- chalcopyrite ZnSnP2 (space group I-42d): r2SCAN meta-GGA percentage of the positive CTE contribution offset by negative-Grüneisen modes at 300 K (r2SCAN) 8 %, r2SCAN full-QHA average linear CTE at 300 K 6.4 ×10⁻⁶ K⁻¹, maximum coefficient of linear thermal expansion in any direction at 300 K (r2SCAN) 6.4 ×10⁻⁶ K⁻¹, minimum eigenvalue of the thermal expansion tensor at T = 300 K calculated with r2SCAN 6.1 ×10⁻⁶ K⁻¹, minimum axial CTE at 300 K (r2SCAN) 6.1 ×10⁻⁶ K⁻¹
- Sr$_{2}$Cu$_{2}$ZnO$_{2}$S$_{2}$ (space group I4/mmm): HSE06 hybrid DFT calculated minimum direct energy gap 2.53 eV
- ScCo$_{2}$Si$_{2}$ (space group I4/mmm): r2SCAN meta-GGA V/N 13.4 Å³ per atom
- TaOsTe$_{4}$ (space group Pmn2$_{1}$): r2SCAN+rVV10 G 22 GPa, modulus of elasticity in tension 56 GPa
- geikielite (magnesium titanate): r2SCAN meta-GGA κ$_{L}$ along a at 300 K (BTE, r2SCAN) 12.27 W/mK, κ$_{L}$ along b at 300 K (r2SCAN, phonon BTE) 12.27 W/mK, lattice contribution to the c-axis thermal conductivity at 300 K from Boltzmann transport theory at the r2SCAN level 11.33 W/mK, phonon mean free path at 50% cumulative lattice thermal conductivity at 300 K (BTE, r2SCAN) 47.4 nm, average lattice thermal conductivity κ$_{L}$ at 300 K without isotope scattering (Boltzmann transport equation, r2SCAN) 12.09 W/mK, four-phonon contribution to the total scattering rate of heat-carrying phonons at 300 K (BTE, r2SCAN) 4.0 % [experiment: thermal conductivity 6.7 W/(m K) (ceramic, 298 K, 1.7% porosity)]
- hafnium molybdate (space group P$\bar{3}$m1): r2SCAN+rVV10, without spin-orbit coupling, over all directions conduction-band effective mass 1.07 mₑ
- Ho$_{3}$ScO$_{6}$ (space group R$\bar{3}$): HSE06 hybrid DFT (remark: 4f levels left out) calculated band-gap energy 6.14 eV
- CaAl$_{2}$As$_{2}$O$_{7}$ (space group R32): HSE06 hybrid DFT high-frequency relative permittivity 2.91, min ω$_{opt}$(Γ) 57 cm-1, ω$_{max}$(Γ) with LO–TO splitting 1080 cm-1
- Sr$_{2}$Ge$_{3}$O$_{8}$ (space group P6$_{3}$mc): r2SCAN meta-GGA G 31 GPa, modulus of elasticity in tension 85 GPa
- InMoO$_{4}$ (space group Cmmm): r2SCAN+U density ρ 6.31 g/cm^3, energy relative to competing phases 8 meV per atom
- CuIn$_{5}$Te$_{8}$ (space group P$\bar{4}$2m): r2SCAN's bands fitted to HSE06's (with spin-orbit coupling) E$_{g}$ used (HSE06+SOC) 0.88 eV
- Sn$_{5}$SbTe$_{4}$ (space group I4/mmm): r2SCAN+rVV10 bulk modulus K 48 GPa
- Pb$_{2}$IClF$_{2}$ (space group P4mm): r2SCAN+rVV10 density ρ 7.38 g/cm^3, energy relative to competing phases 12 meV per atom, atomisation energy per atom 3.67 eV/atom
- ScPd$_{4}$Al$_{3}$ (space group R$\bar{3}$m): r2SCAN meta-GGA V/N 15.1 Å³ per atom
- HfZrSb (space group Pnma), (001) surface: r2SCAN meta-GGA surface energy σ 1.49 J m⁻²
- NaLiTe (space group Pnma): vdW-DF-cx V/N 24.6 Å³ per atom [experiment: volume 25.07 Å³/atom (diffraction)]